CaZnSeTe in #160 (at 3 GPa) was studied in DFT (PBEsol), where its ΔV/V equals -4.955 %.
cubic Laves phase CaAl$_{2}$ (at 1.5 GPa) was studied in DFT-LDA, where its density of states N(E) averaged over approximately E$_{F}$ ± 0.2 eV equals 0.473 states/eV per atom.
GeSi2O6 in C222 (-2.25% biaxial strain in the (001) plane, other dimensions held) was studied in DFT (PBEsol), where its average nearest-neighbour interatomic distance equals 1.616 Å.
Within r2SCAN meta-GGA, TaSbO$_{5}$ in #107 (remark: doubtful: it includes the strain energy of another functional's geometry) is found to have a formation enthalpy of -2.1 eV/atom.
Within DFT (PBE), ordered In$_{1.5}$Al$_{0.5}$O$_{3}$ in #146 (-0.8% biaxial strain in the (0001) plane) is found to have an electron band mass of 0.20 m_e.
TlBiMo$_{2}$O$_{6}$ in #25 (+3% biaxial strain in the (100) plane) was studied in r²SCAN+rVV10, where its volume per atom equals 13 A^3/atom.
A 2D form of indium monosulfide (+0.8% biaxial strain in its plane) was studied in HSE06 hybrid DFT, where its CBM depth below vacuum equals 4.1 eV.
LiLaCdAs$_{2}$ in #47 (on the lattice of LiLaCdP2) was studied in PET-OMat-S (machine-learned potential) (remark: without LO-TO splitting), where its highest Γ-point phonon frequency equals 386 cm-1.
Cr$_{2}$Nb$_{4}$Ge$_{5}$ in #72 was studied in DFT (PBE), where its length of lattice vector a equals 8.048 Å, its b-axis length equals 16.81 Å and its c lattice constant equals 5.095 Å.
Within MACE-MPA-0 (machine-learned potential), Ba2SrTi3O9 in Cmmm (+2.4% uniaxial strain along [100]) is found to have a volume per atom of 13 A^3/atom.
rhombohedral Sb in R-3m (+2% biaxial strain in the (0001) plane) was studied in DFT (PBEsol) (remark: without LO-TO splitting), where its highest Γ-point phonon frequency equals 130 cm-1. As measured, unstrained Sb (rhombohedral beta-phase (grey arsenic type), R-3m) has a highest zone-centre phonon of 149.2 cm⁻¹ (Raman spectroscopy).
silicon disulfide in #5 was studied in PBE+D3, where its hole conductivity effective mass (directional harmonic mean) equals 1.293 m_e.
Cu$_{2}$GaAl$_{2}$ in #156 (at 4 GPa) was studied in DFT (PBEsol), where its density of states N(E) averaged over approximately E$_{F}$ ± 0.2 eV equals 0.281 states/eV per atom.
Within DFT (PBE), Eu$_{2}$CrMnBi$_{4}$ in #44 is found to have a maximum local spin moment of 6.792 Bohr magnetons.
A 2D form of ordered TiSnS$_{3.5}$Se$_{0.5}$ (+3.2% uniaxial strain along a shortest lattice vector, other dimensions held) was studied in DFT (PBEsol), where its average nearest-neighbour interatomic distance equals 2.467 Å, its out-of-plane distance between the outermost atoms equals 2.999 Å, its min. Ti–1NN distance equals 2.369 Å and its distance from Ti to its farthest first-shell neighbor equals 2.641 Å.
Within DFT (PBEsol), Cd$_{2}$ZnN$_{2}$ in #139 is found to have a length of lattice vector a of 3.377 Å, a c lattice constant of 12.69 Å, a ρ of 7.303 g cm⁻³, an average nearest-neighbour interatomic distance of 2.064 Å, a min. Zn–1NN distance of 1.839 Å and a distance from Zn to its farthest first-shell neighbor of 1.839 Å.